DFT results

PBEsol run on BiScAl2O6 [I-42m], at 4 GPa finished: volume = 9.9 Å³ per atom
WC run on KLiZnS₂ (potassium lithium zinc sulfide) [No. 119] finished: volume = 20.1 Å³ per atom
PBEsol run on HfTi5O6 [P-6] finished: volume = 10.5 Å³ per atom
MACE-MPA-0 (machine-learned potential) run on PbSi3Ge4 [P-4m2] finished: volume = 23.9 Å³ per atom
SevenNet-0 (machine-learned potential) run on Ir₅Co₃Al₈ intermetallic [No. 38], -1% (100) biaxial strain finished: volume = 12.9 Å³ per atom
PBE run on CdZn₂Se₃ (cadmium zinc selenide) [No. 156], +1% uniaxial deformation along [112̄0] finished: volume = 25.6 Å³ per atom
PBEsol run on zinc-blende GaBi [F-43m] finished: volume = 31.7 Å³ per atom
PBE run on AgAl3 [Cmmm] finished: volume = 16.8 Å³ per atom
PET-MAD-S 1.6 (machine-learned potential) run on NbMoN2 [P3m1] finished: volume = 12.5 Å³ per atom
PBE run on MoGeSi [No. 107] finished: volume = 14.5 Å³ per atom
PET-OMat-S (machine-learned potential) run on FeVAs₂ (iron vanadium arsenide) [No. 164] finished: volume = 14.9 Å³ per atom
PET-OMat-S (machine-learned potential) run on AsMn2SbO6 [R3m], -1.5% biaxial strain in the (0001) plane finished: volume = 13.4 Å³ per atom
PBE+D3(BJ)-ATM run on Y2InN3 [P-3m1] finished: volume = 13.9 Å³ per atom
Stillinger-Weber (force field) run on Cd₃Zn₃STe₅ [No. 8] finished: volume = 29.4 Å³ per atom
PET-OMat-S (machine-learned potential) run on WMo6 [Fmmm], +2.25% biaxial strain in the (001) plane finished: volume = 16.2 Å³ per atom
PET-MAD-S 1.6 (machine-learned potential) run on Sn4SiGe3 [P3m1], +3% biaxial strain in the (0001) plane finished: volume = 30.0 Å³ per atom
PET-OMat-S (machine-learned potential) run on Fe₂Pt₃Ni₃ intermetallic [No. 115], -1% (001) biaxial strain finished: volume = 12.7 Å³ per atom
MACE-MPA-0 (machine-learned potential) run on LiNO3 [R-3c] finished: volume = 10.3 Å³ per atom
EAM (force field) run on Fe₄Co₅Pt intermetallic [No. 65] finished: volume = 11.6 Å³ per atom
PET-OMAD-S (machine-learned potential) run on PbZrO₂Se [No. 99], +1% (100) biaxial strain finished: volume = 19.4 Å³ per atom
rev-vdW-DF2 run on PbSiAs₂ [No. 160], under an applied pressure of 1.5 GPa finished: volume = 27.7 Å³ per atom
PET-OMat-S (machine-learned potential) run on Cs₂NaYCl₆ (cesium sodium yttrium chloride) [No. 139] finished: volume = 32.4 Å³ per atom; vs experiment: Cs2NaYCl6 (Fm-3m): volume 30.97 Å³/atom (diffraction)
PBEsol+D3 run on ordered Mg₀.₅Cd₀.₅Se [No. 156] finished: volume = 26.2 Å³ per atom
r2SCAN run on Y₂CoGa₈ intermetallic [No. 123], +2% uniaxial deformation along [001] finished: volume = 17.9 Å³ per atom